Simulation summary

According to PBEsol, the (001) surface of ZrTiO4 (C2/m) (12.9 Å film) has a CBM depth below vacuum of 5.25 eV.

At the PBE level, the (100) facet of hafnium germanate (Cmmm) (16.5 Å thick film) shows a CBM depth below vacuum of 6.78 eV.

At the HSE06 level, the (001) surface of GeSi3 (Cmcm) (7.8 Å film, hydrogen-capped) shows a CBM depth below vacuum of 3.21 eV.

According to PBEsol, the (010) surface of TiSiO4 (Cmmm) (6.3 Å film) has a CBM depth below vacuum of 6.33 eV.

At the revPBE+D3(BJ) level, the (100) facet of InGaAlN3 (P2_1) (9.8 Å thick film) shows a CBM depth below vacuum of 3.66 eV.

At the RPBE level, the (110) surface of AlN (F-43m) (10.9 Å film) shows a CBM depth below vacuum of 2.93 eV. Measurements on AlN (P63mc) find an electron affinity of 1.9 eV.

According to PBE, the (110) facet of chalcopyrite copper gallium selenide (4.0 Å thick film) has a CBM depth below vacuum of 3.77 eV. As measured, CuGaSe2 (I-42d) has an electron affinity of 4 eV.

At the HSE06@PBE level, the (010) surface of M'-YTaO4 (P2/c) (16.3 Å film) shows a CBM depth below vacuum of 2.81 eV.

At the PBEsol level, the (010) facet of ordered In0.25Al0.75N (Cm) (6.4 Å thick film) shows a CBM depth below vacuum of 3.86 eV.

According to HSE06@PBE, a sheet of WMoO6 (Pmc21) (2 layers) (remark: doubtful) has a CBM depth below vacuum of 6.43 eV.

According to LDA, a film with its surfaces parallel to the (11-20) planes of cadmium(II) sulfide (thickness ≈ 8 Å) has a CBM depth below vacuum of 4.70 eV.

According to HSE06@PBE, the (100) surface of ZrO2 (Pca21) (5.3 Å film) has a CBM depth below vacuum of 2.89 eV. Experiment gives ZrO2 (phase not stated) an electron affinity of 2.5 eV.

At the HSE06 level, the (100) facet of InAl2P2As (Imm2) (8.0 Å thick film) shows a CBM depth below vacuum of 3.88 eV.

According to HSE06@PBE, a (110) film of CdSe (about 9 Å thick) has a CBM depth below vacuum of 4.10 eV.

According to PBEsol, a 2D form of ordered HfSe0.5S1.5 has a CBM depth below vacuum of 5.28 eV.

At the PBE0@PBE level, the (11-20) surface of CuPt-ordered InGaP2 (R3m) (6.1 Å film) shows a CBM depth below vacuum of 4.17 eV.

At the PBE level, the (110) facet of gallium(III) phosphide (3.9 Å thick film) shows a CBM depth below vacuum of 3.70 eV. Measurements on it find an electron affinity of 3.45 eV (single crystal, (110) face, cleaved surface, approximate preliminary value, photoemission).

According to PBEsol, the (100) facet of PbGeSSe (Pmn2_1) (6.0 Å thick film) (remark: doubtful: the cell's symmetry or starting geometry may have kept it from a lower structure) has a CBM depth below vacuum of 4.05 eV.

According to r²SCAN, the (10-10) facet of gallium(III) nitride (11.2 Å thick film) has a CBM depth below vacuum of 4.08 eV. Experiment gives it an electron affinity of 4.06 eV ((10-10) face, scanning tunnelling spectroscopy in vacuum).

According to revPBE+D3(BJ), a film with its surfaces parallel to the (0001) planes of silicon nitride (thickness ≈ 7 Å) has a CBM depth below vacuum of 3.72 eV.

At the rev-vdW-DF2 level, a 2D form of ordered GeTe0.5Se0.5 (Pmc2_1) (layer count 4) (remark: doubtful) shows a CBM depth below vacuum of 3.83 eV.

According to PBE+D3(BJ), the (110) facet of chalcopyrite copper indium diselenide (8.2 Å thick film) has a CBM depth below vacuum of 4.31 eV. When CuInSe2 (I-42d) is measured, the electron affinity is 4.6 eV.

According to PW91, the (11-20) facet of SrCaSTe (R3m) (6.6 Å thick film) has a CBM depth below vacuum of 2.30 eV.

At the PBE level, the (100) surface of SnSiO4 (I-4) (5.3 Å film) shows a CBM depth below vacuum of 5.21 eV.

At the optB88-vdW level, the (100) facet of GeSc2Se2Te2 (Imm2) (8.4 Å thick film) shows a CBM depth below vacuum of 4.03 eV.

According to PBE, the (100) facet of Ge5Si (I-4m2) (H-passivated thin film, t = 6.1 Å) has a CBM depth below vacuum of 3.39 eV.

According to LDA, a 2D form of β-lead monoxide (Pbcm) (1 monolayer) has a CBM depth below vacuum of 2.47 eV.

At the HSE06@PBE level, the (010) facet of In2AlPAs2 (Imm2) (12.5 Å thick film) shows a CBM depth below vacuum of 3.61 eV.

At the PBE level, the (100) facet of GaAl2Sb2As (Imm2) (6.4 Å thick film) shows a CBM depth below vacuum of 4.78 eV.

At the SCAN level, the (110) facet of zinc-blende mercuric selenide (17.4 Å thick film) shows a CBM depth below vacuum of 5.22 eV.

According to PBEsol, the (010) facet of In3PAsSb (Cm) (8.7 Å thick film) has a CBM depth below vacuum of 3.93 eV.

At the PBEsol level, the (100) facet of KAg2AsO4 (I-42m) (11.8 Å thick film) shows a CBM depth below vacuum of 4.73 eV.